DFT results

With DFT-r2SCAN, we obtain for AgBi [Cmcm] (on the lattice of AgSn) a mean distance to the closest neighbouring atom of 2.871 Å and an average distance from the Bi site to its 7 nearest neighbors of 2.998 Å.
With DFT-r2SCAN, we obtain for Sr<sub>2</sub>CuO<sub>2</sub>I [R-3m, no. 166] (-2.4% biaxial strain in the (0001) plane) a theoretical direct gap E<sub>g</sub>,dir of 2.910 eV.
With DFT-PBEsol, we obtain for TaTi2Mo3 [I4/mmm] a volume per atom of 16 Å3/atom.
With DFT-r2SCAN, we obtain for CoNb<sub>2</sub>Si<sub>2</sub> [C2/m, no. 12] a heat of formation of -0.7 eV per atom.
Calculations on Al<sub>6</sub>BP<sub>7</sub> [R3m, no. 160] with DFT-PBEsol yield a heat of formation of -0.4 eV per atom.
With DFT-PBEsol, we obtain for BaAl<sub>4</sub> [I4/mmm, no. 139] (+0.75% biaxial strain in the (001) plane) a DOS near E<sub>F</sub> (about ±0.2 eV) of 0.290 states/eV per atom, a strain energy per atom of 0.783 meV/atom and a ⟨σ<sub>∥</sub>⟩ (tension positive) of 0.711 GPa.
Calculations on LiNa<sub>2</sub>VSe<sub>4</sub> [I-42m, no. 121] with DFT-PBEsol yield an orientationally averaged effective hole mass (harmonic average) of 0.614 m_0.
Calculations on CsKPdSe<sub>2</sub> [Imm2, no. 44] with DFT (LDA) yield a theoretical band gap of 0.7 eV.
Calculations on Cd<sub>3</sub>HgZn<sub>3</sub>S<sub>7</sub> [R3m, no. 160] with OFR2 (remark: doubtful: it includes the strain energy of another functional's geometry) yield a heat of formation of -0.7 eV per atom.
With DFT-PBEsol, we obtain for Sm2NiSnO6 [P4/mmm] a DOS near E<sub>F</sub> (about ±0.2 eV) of 1.732 states/eV per atom and an electron spin polarization in an energy window around E<sub>F</sub> of 93.78 %.
Calculations on Rb<sub>2</sub>AgBr<sub>7</sub> [I4/mmm, no. 139] with DFT-PBEsol (remark: doubtful) yield an orientationally averaged effective hole mass (harmonic average) of 0.241 m_0.
With TPSSh, we obtain for manganese dibromide (MnBr<sub>2</sub>) [C2/m, no. 12] a net spin moment of 0.0 μB/atom.
Calculations on cubic perovskite rubidium calcium hydride (+2.4% biaxial strain in the (001) plane) with DFT-PBEsol (remark: doubtful) yield an orientationally averaged effective hole mass (harmonic average) of 1.454 m_0.
With DFT-HSE06, we obtain for Cu<sub>3</sub>AsS<sub>2</sub>Se<sub>2</sub> [Fmm2, no. 42] (+2.4% biaxial strain in the (100) plane, other dimensions held) a theoretical band gap of 0.0 eV.
Calculations on Au<sub>3</sub>NbS<sub>3</sub>Se [R3m, no. 160] with DFT (LDA) yield a theoretical band gap of 0.2 eV.
With DFT-PBEsol, we obtain for CsRbOsO4 [I-4] (I-4 order with 100% unlike pairs) a theoretical band gap of 1.4 eV.
Calculations on Mg<sub>6</sub>SnO<sub>8</sub> [Fm-3m, no. 225] with MACE-MPA-0 (machine-learned potential) yield a volume per atom of 11 Å3/atom.
With DFT-HSE06, we obtain for PbAl2ZrO6 [R32] a heat of formation of -2.6 eV per atom.
With rVV10, we obtain for face-centered cubic argon a K<sub>0</sub> of 5 GPa. When it is measured, the bulk modulus is 2.83 GPa (solid).
Calculations on Sr<sub>6</sub>N<sub>2</sub>BiP [Fm-3m, no. 225] with DFT-HSE06 yield a theoretical direct gap E<sub>g</sub>,dir of 1.139 eV.
Calculations on Zn<sub>2</sub>Pb<sub>4</sub>I<sub>11</sub>Br [Pm, no. 6] with rVV10 yield a volume per atom of 41 Å3/atom.
Calculations on MoCo<sub>3</sub> [Pmmn, no. 59] with DFT-PBEsol yield a heat of formation of -0.1 eV per atom. Measurements on MoCo3 (P63/mmc) find a formation enthalpy of -21.2 kJ/mol, or -0.05493 eV/atom (298 K, solid-electrolyte emf data).
Calculations on Pb<sub>6</sub>Mg<sub>4</sub>Se<sub>4</sub>TeS<sub>5</sub> [Pm, no. 6] with DFT-r2SCAN yield a mass per unit volume of 6.421 g cm⁻³, a mean distance to the closest neighbouring atom of 2.815 Å, a unit-cell parameter a of 7.212 Å, a unit cell dimension b of 4.084 Å, a unit-cell edge length c of 17.26 Å and a conventional unit cell angle β of 98.46 deg.
Calculations on Mn<sub>5</sub>Te<sub>4</sub> [I4/m, no. 87] (no spin) with DFT-r2SCAN yield a unit-cell parameter a of 9.274 Å, a unit-cell edge length c of 3.759 Å, a mass per unit volume of 8.064 g cm⁻³ and a mean distance to the closest neighbouring atom of 2.523 Å.